Computed values

With optB88-vdW, we obtain for Co3CuAl2 in P4mm (+1.5% isotropic strain within the (001) plane) a theoretical E_gap of 0.00 eV.

Calculations on CaZnSn in P6_3mc (at a pressure of 1.5 GPa) with PET-MAD-S 1.6 (machine-learned potential) yield a V/N of 22.9 Å3/atom. Experiment gives CaZnSn (P63mc) at ambient pressure a volume of 23.86 Å³/atom (diffraction).

With DFT-LDA, we obtain for RaAlO6I in P312 (remark: without LO-TO splitting) a highest phonon wavenumber at q = 0 (without LO–TO splitting) of 707 cm-1.

Calculations on B3N2P in I-4m2 (uniaxial [100] strain of +3%) with DFT (PBEsol) (remark: doubtful) yield a c-axis lattice thermal conductivity at 300 K of 102.5 W m⁻¹ K⁻¹.

Calculations on Pt4Ni6LiAu in I4/mmm with r2SCAN meta-GGA (remark: doubtful) yield an elastic constant C44 of 112.6 GPa, a Poisson's ratio (Voigt–Reuss–Hill average) of 0.303, a longitudinal wave velocity of the polycrystalline aggregate of 4.571 km s⁻¹, an isotropic aggregate VS of 2.429 km s⁻¹ and an elastic Debye temperature θD of 343.8 K.

Calculations on sulfuryl chloride in Fdd2 (at a pressure of 6 GPa) with PET-OMat-S+D3(BJ) (machine-learned potential) yield a V/N of 16.6 Å3/atom.

With DFT-LDA, we obtain for Cu2In2STe3 in C2 a V/N of 26.4 Å3/atom.

Calculations on InAl4NAs4 in R3m (cell parameters taken from InGa4NAs4) with HSE06 hybrid DFT yield a theoretical lowest direct bandgap of 0.472 eV.

Calculations on Mg6S5Se in C2/m with BEEF-vdW (remark: doubtful) yield a conduction-band effective mass of 0.34 m_0.

Calculations on ordered AlAs0.5P0.5 in P-4m2 with DFT (PBEsol) yield a V/N of 21.6 Å3/atom.

With PET-OMat-S (machine-learned potential), we obtain for TiRhAg2 in I4/mmm (at a pressure of 3 GPa) a V/N of 15.7 Å3/atom.

Calculations on RhCdAuZn3 in I4/mmm with r²SCAN+SOC yield a heat of formation of -0.24 eV/atom.

Calculations on Sc3Ni2Zn in P4/mmm with DFT (PBEsol) (remark: without LO-TO splitting) yield a highest phonon wavenumber at q = 0 (without LO–TO splitting) of 271 cm-1.

With HSE06 hybrid DFT, we obtain for FeNi2MgN in P4/mmm a heat of formation of -0.21 eV/atom.

With r²SCAN+rVV10, we obtain for Mo2S3Te in P3m1 an electronic DOS in a window of about ±0.2 eV centered on the Fermi energy of 0.319 states/eV per atom.

With r2SCAN meta-GGA, we obtain for rhenium diboride in R-3m (+0.8% isotropic strain within the (10-10) plane) a theoretical E_gap of 0.00 eV.

With DFT (PBEsol), we obtain for K2NaSc3Se6 in Cm a V/N of 24.6 Å3/atom.

Calculations on TaNb2Al9 in Fmmm with OFR2 yield a theoretical E_gap of 0.00 eV.

With DFT (PBEsol), we obtain for Mg2LaTaSe6 in R-3 an elastic constant C13 of 42.22 GPa, an elastic constant C33 of 99.20 GPa, an elastic constant C44 of 32.94 GPa, a Poisson's ratio (Voigt–Reuss–Hill average) of 0.288, a longitudinal wave velocity of the polycrystalline aggregate of 3.966 km s⁻¹ and an isotropic aggregate VS of 2.163 km s⁻¹.

Calculations on Ag2SbTe in P-6m2 with r2SCAN meta-GGA yield a c-axis resistivity scaling figure of merit (ρ0λ) of 9.667 10⁻¹⁶ Ω m².

With HSE06 hybrid DFT, we obtain for ordered Sc0.4In0.6N in Imm2 a theoretical lowest direct bandgap of 1.945 eV.

With r2SCAN meta-GGA, we obtain for AgGa3As2Te2 in P-4m2 (cell parameters taken from AgAl3As2Te2) a lowest zone-centre optic mode frequency (negative when imaginary) of 29.30 cm-1.

Calculations on Ti3S2Se3Te in P3m1 (+3.6% shear strain between [11-20] and [1-100]) with DFT-LDA yield an electronic DOS in a window of about ±0.2 eV centered on the Fermi energy of 0.383 states/eV per atom, an E_strain of 3.762 meV per atom and a shear component of the stress tensor of 1.599 GPa.

With r2SCAN meta-GGA, we obtain for La3YO in Pm-3m a theoretical E_gap of 0.00 eV.

Calculations on Li2GeSe2Te in Imm2 (-1.5% isotropic strain within the (001) plane) with DFT (PBEsol) yield a V/N of 24.9 Å3/atom.

Calculations on Ag2ScF5 in Immm (at a pressure of 3 GPa) with r2SCAN meta-GGA yield a theoretical lowest direct bandgap of 2.076 eV.

With HSE06 hybrid DFT, we obtain for ordered PbSe0.5Te0.5 in I-42d a theoretical E_gap of 1.01 eV. As measured, PbSe0.5Te0.5 (alloy, Fm-3m) has a band gap of 0.3 eV (300 K, optical gap).

With GFN1-xTB (tight binding), we obtain for silicon-III (at a pressure of 4 GPa) a V/N of 19.2 Å3/atom. In the lab, Si (Ia-3) at ambient pressure shows a volume of 18.26 Å³/atom (diffraction).

With MACE-MPA-0 (machine-learned potential), we obtain for FeMnPt3Ni4 in Imm2 a compression modulus of 198 GPa.

With HISS, we obtain for Al5N3P2 in R3m (remark: doubtful) a theoretical lowest direct bandgap of 0.610 eV.

With r²SCAN+D3(BJ), we obtain for arsenic triselenide in C2/m (uniaxial [100] strain of +1.5%) a V/N of 24.3 Å3/atom. Experiment gives unstrained As2Se3 (C2/m) a volume of 23.13 Å³/atom (diffraction).

With PET-OMat-S+D3(BJ) (machine-learned potential), we obtain for AgZn2GaSe4 in I-42m (uniaxial [110] strain of -2.4%) a lowest zone-centre optic mode frequency (negative when imaginary) of 32.59 cm-1.